* silver zinc oxide (Ag₂ZnO₂) (P2₁/c, no. 14): AMSET without the carriers' screening of phonons (r2SCAN's bands fitted to HSE06's, with spin-orbit coupling) μ_e (AMSET, 900 K) 15 cm²/Vs, maximum n-type power factor at 900 K (AMSET) 6.7 μW/(cm K²), thermoelectric power from AMSET for 10¹⁹ electrons/cm³ at 900 K -359 μV K⁻¹, peak n-type ZT at 900 K with an assumed lattice thermal conductivity 0.42, AMSET-calculated n-type mobility at 900 K along the axis with the second-highest mobility 14 cm²/Vs, electron POP scattering rate at 900 K (undoped crystal) 206.4 per ps
* Li-Ga compound LiGa₂ (P6₃/mmc, no. 194): phonons alone in r2SCAN, at 300 K electron mean free path λ at 300 K (r2SCAN) 6.7 nm
* iridium tin antimonide (Ir₃Sn₂Sb) (Cmcm, no. 63): r2SCAN+rVV10 magnetic moment per atom 0.0 μB/atom
* CaB₂O₄ (Pbcn, no. 60), temperature: 300: Boltzmann equation in PET-MAD, on a structure that the potential relaxed and DFT didn't average κ_L at 300 K (MLIP, BTE) 4.29 W/m-K, lattice contribution to the thermal conductivity at 300 K, maximum over all directions (Boltzmann transport, machine-learnt potential) 8.04 W/m-K, lowest principal lattice thermal conductivity (LTC) at 300 K from a phonon BTE calculation with a machine learning potential (MLP) 2.02 W/m-K, max-to-min anisotropy ratio of the phonon thermal conductivity at 300 K from BTE calculations with a machine-learned force field 3.97, κ_L,avg (300 K, isotopically pure, BTE, MLIP) 4.49 W/m-K, MLIP-predicted mean relative line width of the phonon modes at 300 K from the Peierls-Boltzmann equation 3.75 %
* lanthanum copper oxide (LaCuO₃) (Cmme, no. 67), (021)-oriented surface: r2SCAN+U surface energy 0.8 J m⁻²
* AlWO4 (C2/m), temperature: 300, grain: 50: Boltzmann equation in PET-MAD, on a structure that the potential relaxed and DFT didn't average κ_L at 300 K (MLIP, BTE) 30.38 W/m-K, lattice contribution to the thermal conductivity at 300 K, maximum over all directions (Boltzmann transport, machine-learnt potential) 42.45 W/m-K, lowest principal lattice thermal conductivity (LTC) at 300 K from a phonon BTE calculation with a machine learning potential (MLP) 18.63 W/m-K, max-to-min anisotropy ratio of the phonon thermal conductivity at 300 K from BTE calculations with a machine-learned force field 2.28, κ_L,avg (300 K, isotopically pure, BTE, MLIP) 30.68 W/m-K, MLIP-predicted mean relative line width of the phonon modes at 300 K from the Peierls-Boltzmann equation 0.89 %
* LiTiO2 (Pmmn): r2SCAN, for the best-conducting or the mean polarisation (remark: above a zero of ε1 at 1.10 eV that is too damped to count) E_pl of the lowest plasmon mode (best-conducting or average polarization) 2.18 eV
* Y3Ga4Se (R-3m): r2SCAN meta-GGA shear modulus G 60 GPa, E-modulus 144 GPa
* K2MoO2F4 (Cm), gap: G0W0: G0W0@r2SCAN computed smallest direct gap from G₀W₀, neglecting the electron–hole interaction 6.95 eV
* orthorhombic antiperovskite Ca₃SiO (Pnma, no. 62): r2SCAN meta-GGA computed direct gap E_g^dir 0.35 eV; vs experiment: band gap 0.87 eV (powder, diffuse reflectance)
* ZrSnSi2Se6 (Pc): G0W0@r2SCAN, with spin-orbit coupling where it matters, at 300 K hole DOS effective mass (G0W0) 1.01 m_e
* Ag3Br (I4/mmm): rev-vdW-DF2 crystal density 7.70 g cm⁻³, E_compound − E_competing phases 66 meV per atom, DOS at the Fermi level 0.26 per eV per atom
* cadmium selenide (CdSe) (Pm-3n, no. 223), temperature: 300: r2SCAN meta-GGA LTC in the direction of easiest heat flow at 300 K from the phonon Boltzmann equation at the r2SCAN level 1.71 W/m-K, isotope-pure κ_ph at T = 300 K, averaged over directions (BTE, r2SCAN) 1.72 W/m-K, proportion of the scattering of heat-conducting phonons due to four-phonon processes at 300 K with the r²SCAN meta-GGA 28 %, phonon mean free path at 50% cumulative lattice thermal conductivity at 300 K (BTE, r2SCAN) 20.3 nm, r2SCAN phonon thermal conductivity in the a direction at 300 K from Boltzmann transport theory 1.71 W/m-K, lattice contribution to the thermal conductivity along b at 300 K (Boltzmann transport, r2SCAN meta-GGA) 1.71 W/m-K; vs experiment: CdSe (hexagonal, point group 6mm, P63mc): thermal conductivity 6.2 W/(m K) (single crystal, in the basal plane, 293 K)
* Cd₂ZnGaSi₂As₅Se (P1, no. 1): HSEsol cell volume per atom 23 A^3/atom
* Mn2TiO6 (Pnnm): HSE06, on the structure from r2SCAN+U optical dielectric constant 7.55
* β-MoSi2 (P6222): r2SCAN, at 300 K with vibrations equilibrium volume at 300 K (r2SCAN + phonons) 13.42 A^3/atom; vs experiment: MoSi2 (I4/mmm): volume 13.42 Å³/atom (diffraction)
* V2O5 (P4/n), temperature: 900, carriers: electrons, doping: 19: strained cells' stresses (r2SCAN+rVV10) longitudinal elastic modulus (AMSET input) 90 GPa
* Ca2Pt3O8 (R-3m): r2SCAN meta-GGA magnetic moment per atom 0.0 μB/atom
* sodium niobium oxide (NaNbO₂) (P6₃/mmc, no. 194), (10-10)-oriented surface: r2SCAN meta-GGA surface energy 1.6 J m⁻²
* Ba2La2MgTi3O12 (R-3m): TASK computed TASK band gap indirectness (E_dir − E_g) 0.00 eV
* WB3 (P-3m1): r2SCAN meta-GGA magnetic moment per atom 0.0 μB/atom
* pyrite-type RhTe₂, spin-orbit: if heavy: Eliashberg theory (on r2SCAN's linear response, with PBEsol's spin-orbit correction) ξ_0 (clean limit, r2SCAN + any SOC correction) 90 nm, superconducting gap variation across the Fermi surface (r2SCAN, SOC-corrected where applicable) 87 %, λ_ep⟨(ħω)²⟩ in r²SCAN, including any correction for spin–orbit coupling 141 meV²
* As₂Se₂S (R-3m, no. 166): HSE06+D3 (remark: without LO-TO splitting) maximum zone-center phonon frequency (no LO-TO splitting) 282 1/cm
* Hf-Ta-Nb compound HfTa₃Nb₄ (Im-3m, no. 229): r2SCAN meta-GGA ΔE_f 0.1 eV/atom
* LiCaPO₄ (P31c, no. 159): DFT (PBEsol) minimum principal converse piezoelectric coefficient d with the field along the polar axis 0.1 pC/N, largest squared coupling factor of the thickness-shear mode 14.7 %, highest e31,f of a substrate-clamped film 0.91 C m⁻², maximum energy harvesting figure of merit e31,f²/ε 8.3 GPa
* ZnTaMo3O8 (P21): r2SCAN+U cell volume per atom 12 A^3/atom
* cubic NiAs₂, temperature: 600, bands: hse06, doping: 21: Boltzmann transport at a constant relaxation time (r2SCAN's bands fitted to HSE06's, with spin-orbit coupling) Seebeck coefficient at 600 K and an electron concentration of 10²¹ cm⁻³ in the constant relaxation time approximation 12 μV K⁻¹, electron conductivity effective mass at n = 10²¹ cm⁻³ and 600 K 0.51 m_e, N_v*K* at 600 K for an electron density of 10²¹ cm⁻³ 3.8, p-type Seebeck coefficient S (CRTA, p = 10²¹ cm⁻³, T = 600 K) 51 μV K⁻¹, conductivity effective mass m*_c at 600 K for a hole concentration of 10²¹ cm⁻³ 0.28 m_e, complexity factor N_v*K* for p-type doping of 10²¹ carriers/cm³ at 600 K 14.9
* 2H-MoSe₂, temperature: 300: Boltzmann equation in r2SCAN+D4 r2SCAN BTE lattice thermal conductivity at 300 K, averaged over x, y and z 34.86 W/m-K, vdW-corrected r2SCAN phonon thermal conductivity κ_ph in the direction of poorest heat conduction at 300 K 2.24 W/m-K, anisotropy factor κ_lat(max)/κ_lat(min) at T = 300 K from the BTE with the r2SCAN meta-GGA 22.87, mean relative phonon linewidth at 300 K (dispersion-corrected r2SCAN) 0.3 %, wave-like tunneling fraction of the lattice thermal conductivity at 300 K from the Boltzmann transport equation with r2SCAN 0.10 %; vs experiment: thermal conductivity 2.5 W/(m K) (along c, 295 K, time-domain thermoreflectance)
* Ca₂HgAsP (Cmc2₁, no. 36), temperature: 300: r2SCAN+rVV10 LTC in the direction of easiest heat flow at 300 K from the phonon Boltzmann equation at the r2SCAN level 0.86 W/m-K, isotope-pure κ_ph at T = 300 K, averaged over directions (BTE, r2SCAN) 0.70 W/m-K, Γ_4ph/Γ_total of heat-carrying phonons at 300 K (r2SCAN, BTE) 20.1 %, phonon mean free path at 50% cumulative lattice thermal conductivity at 300 K (BTE, r2SCAN) 1.9 nm, r2SCAN phonon thermal conductivity in the a direction at 300 K from Boltzmann transport theory 0.86 W/m-K, lattice contribution to the thermal conductivity along b at 300 K (Boltzmann transport, r2SCAN meta-GGA) 0.50 W/m-K
* Hf₂AsSe₂ (0001) (R-3m, no. 166): r2SCAN+D4 surface energy 0.1 J m⁻²
* LiLa₂SbS₅ (Pnma, no. 62): r2SCAN meta-GGA crystal density 4.70 g cm⁻³, E_compound − E_competing phases 88 meV per atom, energy of cohesion 4.63 eV/atom
* IrSi₃As₃ (Cm, no. 8): HSE06 hybrid DFT HSE06 bulk modulus 128 GPa, HSE06 shear modulus G 86 GPa, E (HSE06) 211 GPa